DFT results

[DFT-r2SCAN] cubic Rh₂FeAl (space group Fm-3m, #225): largest atom-resolved magnetic moment = 3.44 μB, μ_0M_s = 0.99 T, magnitude of the spin polarisation of the Fermi-level density of states = 77 %, energy of the lowest non-ferromagnetic order relative to the ferromagnetic state = 39.2 meV per magnetic atom
[r2SCAN+U] Fe4O5 (space group Cmcm) (remark: the magnetic order is undecided): largest atom-resolved magnetic moment = 3.89 μB, μ_0M_s = 0.00 T
[DFT-r2SCAN] hexagonal ScSe (space group P-6m2, #187): largest atom-resolved magnetic moment = 0.46 μB, μ_0M_s = 0.25 T, magnitude of the spin polarisation of the Fermi-level density of states = 18 %, energy of the lowest non-ferromagnetic order relative to the ferromagnetic state = 41.7 meV per magnetic atom
[DFT-r2SCAN] trigonal CaMn₂Bi₂ (space group P-3m1, #164): largest atom-resolved magnetic moment = 4.34 μB, μ_0M_s = 0.00 T, energy of the lowest non-ferromagnetic order relative to the ferromagnetic state = -206 meV per magnetic atom [experiment: ordered moment = 3.85 μB (trigonal CaAl2Si2-type, for Mn, neutron diffraction)]
[DFT-r2SCAN] orthorhombic VNi₂Ir (space group Pmmn, #59): largest atom-resolved magnetic moment = 0.12 μB, μ_0M_s = 0.02 T, magnitude of the spin polarisation of the Fermi-level density of states = 20 %
[r2SCAN+rVV10] InCrBr3 (space group C2/c): largest atom-resolved magnetic moment = 3.48 μB, μ_0M_s = 0.00 T, energy of the lowest non-ferromagnetic order relative to the ferromagnetic state = -34 meV per magnetic atom
[r2SCAN+rVV10] trigonal NaCrSn₂Se₆ (space group P-31m, #162): largest atom-resolved magnetic moment = 2.88 μB, μ_0M_s = 0.00 T, energy of the lowest non-ferromagnetic order relative to the ferromagnetic state = -29.9 meV per magnetic atom
[r2SCAN+U] tetragonal Li₄MnOF₄ (space group P4/nmm, #129): largest atom-resolved magnetic moment = 4.11 μB, μ_0M_s = 0.00 T, energy of the lowest non-ferromagnetic order relative to the ferromagnetic state = -80 meV per magnetic atom
[r2SCAN+rVV10] monoclinic ScZrI₄ (space group Cm, #8): largest atom-resolved magnetic moment = 0.89 μB, μ_0M_s = 0.00 T, energy of the lowest non-ferromagnetic order relative to the ferromagnetic state = -144 meV per magnetic atom
[DFT-r2SCAN] V2Pd (space group P4/nmm): largest atom-resolved magnetic moment = 1.00 μB, μ_0M_s = 0.00 T, magnitude of the spin polarisation of the Fermi-level density of states = 0.0 %, energy of the lowest non-ferromagnetic order relative to the ferromagnetic state = -13 meV per magnetic atom
[DFT-r2SCAN] hexagonal Ti₂Ni₃Ge (space group P6₃/mmc, #194): largest atom-resolved magnetic moment = 0.65 μB, μ_0M_s = 0.28 T, magnitude of the spin polarisation of the Fermi-level density of states = 51 %, energy of the lowest non-ferromagnetic order relative to the ferromagnetic state = 13 meV per magnetic atom
[r2SCAN+rVV10] rhombohedral MnCrTe₂Cl (space group R3m, #160) (remark: the magnetic order is undecided): largest atom-resolved magnetic moment = 4.38 μB, μ_0M_s = 0.74 T, energy of the lowest non-ferromagnetic order relative to the ferromagnetic state = 0.5 meV per magnetic atom
[DFT-r2SCAN] FePdH2 (space group P-4m2): largest atom-resolved magnetic moment = 2.75 μB, μ_0M_s = 0.00 T, magnitude of the spin polarisation of the Fermi-level density of states = 0.0 %, energy of the lowest non-ferromagnetic order relative to the ferromagnetic state = -64 meV per magnetic atom
[DFT-r2SCAN] tetragonal Ti₂NbIn (space group P4/mmm, #123) (remark: the magnetic order is undecided): largest atom-resolved magnetic moment = 0.29 μB, μ_0M_s = 0.00 T, magnitude of the spin polarisation of the Fermi-level density of states = 0.0 %, energy of the lowest non-ferromagnetic order relative to the ferromagnetic state = -1 meV per magnetic atom
[r2SCAN+U] rhombohedral LiFeCr₂O₆ (space group R3, #146) (remark: the magnetic order is undecided): largest atom-resolved magnetic moment = 3.88 μB, μ_0M_s = 0.12 T, magnitude of the spin polarisation of the Fermi-level density of states = 100 %, energy of the lowest non-ferromagnetic order relative to the ferromagnetic state = -6 meV per magnetic atom
[DFT-r2SCAN] Ni2CoO4 (space group Cmmm): largest atom-resolved magnetic moment = 1.37 μB, μ_0M_s = 0.07 T, magnitude of the spin polarisation of the Fermi-level density of states = 53 %, energy of the lowest non-ferromagnetic order relative to the ferromagnetic state = -8 meV per magnetic atom
[DFT-r2SCAN] orthorhombic UWB₄ (space group Cmmm, #65): largest atom-resolved magnetic moment = 1.58 μB, μ_0M_s = 0.00 T, magnitude of the spin polarisation of the Fermi-level density of states = 0.0 %, energy of the lowest non-ferromagnetic order relative to the ferromagnetic state = -25 meV per magnetic atom
[DFT-r2SCAN] tetragonal NaFe₂As₂ (space group I4/mmm, #139): largest atom-resolved magnetic moment = 2.88 μB, μ_0M_s = 0.00 T, magnitude of the spin polarisation of the Fermi-level density of states = 0.0 %
[r2SCAN+rVV10] Na2FeGaTe4 (space group I-42m): largest atom-resolved magnetic moment = 3.60 μB, μ_0M_s = 0.00 T, energy of the lowest non-ferromagnetic order relative to the ferromagnetic state = -51.7 meV per magnetic atom
[DFT-r2SCAN] monoclinic Li₃Cu₂SbO₆ (space group C2/c, #15): largest atom-resolved magnetic moment = 0.59 μB, μ_0M_s = 0.00 T, energy of the lowest non-ferromagnetic order relative to the ferromagnetic state = -100 meV per magnetic atom
[DFT-r2SCAN] tetragonal SrNi₂P₂ (space group P4/mmm, #123) (remark: the magnetic order is undecided): largest atom-resolved magnetic moment = 0.25 μB, μ_0M_s = 0.06 T, magnitude of the spin polarisation of the Fermi-level density of states = 71 %, energy of the lowest non-ferromagnetic order relative to the ferromagnetic state = 1.3 meV per magnetic atom
[r2SCAN+U] orthorhombic CuNi₂FeO₄ (space group Cmmm, #65): largest atom-resolved magnetic moment = 3.94 μB, μ_0M_s = 0.15 T, magnitude of the spin polarisation of the Fermi-level density of states = 48 %
[r2SCAN+rVV10] hexagonal KSrSn (space group P6₃/mmc, #194) (remark: the magnetic order is undecided): largest atom-resolved magnetic moment = 0.26 μB, μ_0M_s = 0.00 T, magnitude of the spin polarisation of the Fermi-level density of states = 0.0 %, energy of the lowest non-ferromagnetic order relative to the ferromagnetic state = -2.5 meV per magnetic atom
[DFT-r2SCAN] cubic Co₂AlSi (space group Fm-3m, #225): largest atom-resolved magnetic moment = 0.74 μB, μ_0M_s = 0.33 T, magnitude of the spin polarisation of the Fermi-level density of states = 56 %, energy of the lowest non-ferromagnetic order relative to the ferromagnetic state = 59 meV per magnetic atom
[DFT-r2SCAN] rhombohedral Li₇CaGe₂ (space group R-3m, #166): largest atom-resolved magnetic moment = 0.14 μB, μ_0M_s = 0.08 T, magnitude of the spin polarisation of the Fermi-level density of states = 33 %, energy of the lowest non-ferromagnetic order relative to the ferromagnetic state = 38 meV per magnetic atom
[DFT-r2SCAN] cubic Mg₃CAs (space group Pm-3m, #221) (remark: the magnetic order is undecided): largest atom-resolved magnetic moment = 0.21 μB, μ_0M_s = 0.08 T, magnitude of the spin polarisation of the Fermi-level density of states = 9 %, energy of the lowest non-ferromagnetic order relative to the ferromagnetic state = 4 meV per magnetic atom
[DFT-r2SCAN] cubic HfTaZn₄ (space group F-43m, #216): largest atom-resolved magnetic moment = 0.66 μB, μ_0M_s = 0.00 T, magnitude of the spin polarisation of the Fermi-level density of states = 0.0 %, energy of the lowest non-ferromagnetic order relative to the ferromagnetic state = -40.1 meV per magnetic atom
[DFT-r2SCAN] hexagonal Zr₅Ga₃ (space group P6₃/mcm, #193): largest atom-resolved magnetic moment = 0.24 μB, μ_0M_s = 0.09 T, magnitude of the spin polarisation of the Fermi-level density of states = 13 %, energy of the lowest non-ferromagnetic order relative to the ferromagnetic state = 5 meV per magnetic atom
[DFT-r2SCAN] rhombohedral ZrNbFe₃Co (space group R3m, #160): largest atom-resolved magnetic moment = 2.59 μB, μ_0M_s = 1.03 T, magnitude of the spin polarisation of the Fermi-level density of states = 10 %, energy of the lowest non-ferromagnetic order relative to the ferromagnetic state = 7 meV per magnetic atom
[DFT-r2SCAN] antiperovskite Fe₃AgN: largest atom-resolved magnetic moment = 2.58 μB, μ_0M_s = 1.61 T, magnitude of the spin polarisation of the Fermi-level density of states = 79 %, energy of the lowest non-ferromagnetic order relative to the ferromagnetic state = 40.5 meV per magnetic atom
[DFT-r2SCAN] rhombohedral PaP₂S₆ (space group R-3, #148) (remark: the magnetic order is undecided): largest atom-resolved magnetic moment = 0.96 μB, μ_0M_s = 0.05 T, energy of the lowest non-ferromagnetic order relative to the ferromagnetic state = 0.0 meV per magnetic atom
[r2SCAN+U+rVV10] CsMnCrBr6 (space group F-43m): largest atom-resolved magnetic moment = 4.48 μB, μ_0M_s = 0.33 T, energy of the lowest non-ferromagnetic order relative to the ferromagnetic state = 30 meV per magnetic atom